orthorhombic Ga1 Na1 O1 S1 (space group Pmc21, no. 26) by GW (G0W0@r2SCAN) → theoretical band gap 4.94 eV
hexagonal As1 Be1 Na1 (space group P63/mmc, no. 194) by PBE → volume 19.1 Å³/atom [measured: volume 18.85 Å³/atom (diffraction)]
orthorhombic potassium disilicate (space group Aea2, no. 41) by r2SCAN → theoretical band gap 4.89 eV
tetragonal potassium pentafluorotellurate (space group I4mm, no. 107) by PBE0 → volume 27.1 Å³/atom [measured: KTeF5 (Pbcm): volume 17.48 Å³/atom (diffraction)]
TmCoNi3B4 (space group Pmn21) by PBE → shear modulus 82 GPa, Young's modulus 220 GPa
orthorhombic B1 C1 Mn1 V1 (space group Cmcm, no. 63) by r2SCAN → magnetic moment 0.00 μB/atom
LuCr3Se6 (space group R-3) by r2SCAN+rVV10 → volume 21.8 Å³/atom
orthorhombic B4 Eu1 Re1 (space group Cmmm, no. 65) by r2SCAN → largest atomic moment 6.44 μB, magnetisation 1.22 T, size of the spin polarisation at Fermi level 69 %, lead of parallel spins over the best other order 18 meV per magnetic atom
triclinic Cl4 I6 O7 S2 (space group P1, no. 1) by HSE06 → theoretical band gap 2.41 eV
orthorhombic Cr1 Ga1 Se3 (space group Pnma, no. 62) by r2SCAN → volume 24.1 Å³/atom [measured: volume 23.41 Å³/atom (diffraction)]
tetragonal Li2 O7 Sr1 Ta2 (space group I4/mmm, no. 139) by HSE06 → theoretical least direct gap 4.15 eV [measured: Li2 O7 Sr1 Ta2 (Cmcm): optical gap 3.9 eV (roughly, at an unstated temperature, by diffuse reflectance, on a powder)]
Rb2MnCrF6 (space group P4/mmm) by r2SCAN+U → volume 15.2 Å³/atom
trigonal Li2 N2 Ti1 (space group P-3m1, no. 164) by PBEsol, harmonic → lowest optical phonon at Γ (negative if imaginary) by PBEsol 147 cm⁻¹, highest phonon at Γ without the LO shift by PBEsol 687 cm⁻¹, lowest phonon among the waves that double the cell (negative if imaginary) by PBEsol -117 cm⁻¹, most imaginary phonon (negative, or 0 if there is none) by PBEsol -117 cm⁻¹, top of the phonon spectrum by PBEsol 729 cm⁻¹
orthorhombic Co1 Ga2 Mn5 (space group Pmm2, no. 25) by r2SCAN → largest atomic moment 3.72 μB, magnetisation 0.53 T, size of the spin polarisation at Fermi level 3 %, lead of parallel spins over the best other order -76 meV per magnetic atom
cubic Ca1 S4 Zn3 (space group P-43m, no. 215) by r2SCANh → theoretical least direct gap 3.25 eV, density 3.42 g/cm³, energy above competing phases 160 meV/atom
PbReO4Cl (space group P63/m) by HSE06 → theoretical least direct gap 4.21 eV
monoclinic Cu1 Fe1 O5 P1 (space group C2/c, no. 15) by PBEsol → largest atomic moment 3.53 μB, magnetisation 0.00 T, lead of parallel spins over the best other order -179 meV per magnetic atom
Ni2Te (space group R-3m) by r2SCAN+rVV10 → density 7.80 g/cm³, energy above competing phases 25 meV/atom, cohesive energy 4.22 eV/atom, states at Fermi level 0.59 per eV per atom
cubic Co1 Fe1 Si1 Ti1 (space group F-43m, no. 216) by r2SCAN → density 6.83 g/cm³, energy above competing phases 37 meV/atom, cohesive energy 5.25 eV/atom, states at Fermi level 0.26 per eV per atom
triclinic Cr2 F9 (space group P1, no. 1) by r2SCAN+U (remark: the magnetic order is undecided) → magnetic moment 0.27 μB/atom
monoclinic Au1 Cl6 Cu1 K2 (space group P21/c, no. 14) by HSEsol → volume 26.3 Å³/atom
Sr2CoO4 (space group I4/mmm) by r2SCAN → formation energy -2.30 eV/atom
cubic Cs2 F6 Sc1 Tl1 (space group Fm-3m, no. 225) by r2SCAN+rVV10 → theoretical band gap 5.44 eV
orthorhombic Br2 Hg1 Li2 S1 (space group Cmc21, no. 36) by r2SCAN+rVV10 → formation energy -1.21 eV/atom
monoclinic Cl6 Tc1 V1 (space group P2/m, no. 10) by r2SCAN+U+rVV10 → largest atomic moment 2.25 μB, magnetisation 0.00 T, size of the spin polarisation at Fermi level 0.0 %, lead of parallel spins over the best other order -54 meV per magnetic atom
TaNiSi (space group Pnma), no spin by r2SCAN → formation energy -0.71 eV/atom
CsCl-type scandium arsenide by r2SCAN → volume 19.3 Å³/atom [measured: ScAs (Fm-3m): volume 20.39 Å³/atom (diffraction)]
monoclinic Bi7 F5 O6 S2 (space group Cm, no. 8) by r2SCAN+rVV10 → theoretical band gap 1.10 eV
CeLuO3 (space group Pnma) by r2SCAN+U (remark: the magnetic order is undecided) → magnetic moment 0.20 μB/atom
tetragonal As2 Li1 Zr1 (space group P4/nmm, no. 129) by r2SCAN → magnetic moment 0.00 μB/atom
triclinic Li2 Mn2 O5 (space group P-1, no. 2) by r2SCAN+U (remark: the magnetic order is undecided) → largest atomic moment 2.70 μB, magnetisation 0.85 T, lead of parallel spins over the best other order 0.0 meV per magnetic atom
hexagonal europium(II) fluoride (space group P-62m, no. 189) by r2SCAN → density 7.22 g/cm³, energy above competing phases 10 meV/atom, cohesive energy 5.39 eV/atom [measured: EuF2 (cubic, Fm-3m): density 6.495 g/cm³]